Computed values

Crystal; Symmetry; Case; Theory; Remark; Result; observed
ZrTa2SiC2; P63mc; -; HISS; -; density of states within about 0.4 eV of the Fermi level 0.282 states/eV per atom; -
TaNbRu3Co3; P4mm; -; HSE06; -; density of states within about 0.2 eV of the Fermi level 0.587 states/eV per atom; -
CoAuIn; Imma; -; HSE06; -; lowest optical phonon at the zone centre (negative if imaginary) 34.04 cm⁻¹; -
Mg2InBi; P4/mmm; -; LDA; -; density of states within about 0.4 eV of the Fermi level 0.354 states/eV per atom; -
YIrAl4Si2; P4/mmm; -; HSE06; -; density of states within about 0.2 eV of the Fermi level 0.200 states/eV per atom; -
RbPSe3; Immm; -; SCAN+rVV10; -; energy of formation -0.61 eV per atom; -
ordered Mg0.5Hg0.5Te; Cm; -; optB86b-vdW; doubtful: it includes the strain energy of another functional's geometry; energy of formation -0.46 eV per atom; -
BaSrCaFeO5; Imm2; -; GGA-PBEsol; without LO-TO splitting; top optical phonon 574 cm⁻¹; -
NaLiZrSe3; C2/m; -; GGA-PBEsol; -; mean electron mass 0.56 electron masses; -
Cs2KAl3Bi3H3; R3; -; r2SCANh; -; volume 29.0 Å³ per atom; -
scandium niobate; C2/c; -; HSE06; -; computed smallest direct gap 5.061 eV; ScNbO4 (monoclinic wolframite-type, P2/c): band gap 4.8 eV (powder, UV-vis diffuse reflectance)
Cd4Al; Immm; using the Mg4Al cell parameters; SCAN; -; density of states within about 0.2 eV of the Fermi level 0.339 states/eV per atom; -
CsCaP; P4/nmm; +1% biaxial strain parallel to (001); r²SCAN; -; "energy relative to the unstrained cell 0.993 meV/atom; mean in-plane stress, positive in tension 0.452 GPa"; -
Y2PtCuAl4; Amm2; using the Sc2PtCuAl4 cell parameters; r2SCAN+SOC; -; density of states within about 0.2 eV of the Fermi level 0.249 states/eV per atom; -
NiAs-type magnesium telluride; P63/mmc; -; evGW0@r2SCAN; -; computed band gap 1.97 eV; MgTe (F-43m): band gap 3.5 eV (quoted in the Experimental column of Table 1)
In3Tl3AlAs7; R3m; -; MACE-MPA-0 (machine-learned potential); -; energy of formation -0.10 eV per atom; -
ordered SrRhGe0.5Si0.5; P4mm; -; PET-OMat-S (machine-learned potential); -; energy of formation -0.74 eV per atom; -
LuY2Cu; P4/mmm; using the LaY2Cu cell parameters; r²SCAN; -; "resistivity from phonons at 300 K (in the basal plane) 78.16 μΩ cm; resistivity from phonons at 300 K (along c) 218.5 μΩ cm; electron-phonon coupling constant λ 0.798; electrons' mean free path at 300 K 1.824 nm"; -
orthorhombic SiSe2; Ibam; -; SG4; -; computed band gap 1.70 eV; SiSe2 (phase not stated): band gap 2.4 eV
Ba5PbSr2Ta4O18; P-6; -; SevenNet-0 (machine-learned potential); -; volume 16.9 Å³ per atom; -
Zr5In; P-62m; -; GGA-PBEsol; -; "resistivity times mean free path, ρλ (in the basal plane) 22.35 10⁻¹⁶ Ω m²; resistivity times mean free path, ρλ (along c) 20.32 10⁻¹⁶ Ω m²; Poisson's ratio (Hill average) 0.303; longitudinal speed of sound in a polycrystal 4.784 km/s; transverse speed of sound in a polycrystal 2.544 km/s; elastic Debye temperature 301.6 K"; -
B4P2AsSb; Amm2; -; PET-OMAD-S+D3(BJ) (machine-learned potential); -; bulk modulus 143 GPa; -
AlGa3N4; I-42m; -; HSE06; -; computed band gap 3.62 eV; Al0.25Ga0.75N (alloy): optical gap 4.2 eV (film, nanostructure, 10 K, approximate absorption edge, waveguide layer in GaN quantum dot heterostructure, photoluminescence excitation)
AgPdIn2Bi2; F222; -; r²SCAN; -; volume 23.6 Å³ per atom; -
ordered Hf0.5Zr0.5VSi; I4mm; using the HfZrNb2Si2 cell parameters; PET-MAD-S 1.6 (machine-learned potential); without LO-TO splitting; top optical phonon 318 cm⁻¹; -
Sc2RuNi; Fm-3m; -; r²SCAN; -; "density 6.486 g/cm³; mean distance to the nearest neighbour 2.748 Å; lattice constant a 6.347 Å; mean distance from the Ni site to its 8 nearest neighbours 2.748 Å"; -
MoPt3; P63/mmc; -; HSE06; -; "density of states within about 0.4 eV of the Fermi level 0.507 states/eV per atom; highest zone-centre vibration of the computed cell 203.5 cm⁻¹"; -
CsScS2O8; P-3m1; -; GGA-PBEsol; -; static permittivity 7.6; -
MnZn3Te4; P-42m; -; vdW-DF2; -; "hole mass (harmonic mean over directions) 0.329 m_e; largest spin moment on one atom 4.113 μB"; -
δ-Pd2Al3; P-3m1; at 4.5 GPa; r²SCAN; -; lowest optical phonon at the zone centre (negative if imaginary) 157.5 cm⁻¹; -
LiBeAs; P-6m2; -; GGA-PBEsol; -; lowest optical phonon at the zone centre (negative if imaginary) -261.4 cm⁻¹; -
La3C; R-3m; on the lattice of Y3C; GGA-PBEsol; -; "mean distance to the nearest neighbour 2.779 Å; mean distance from the La site to its first shell of neighbours 3.244 Å"; -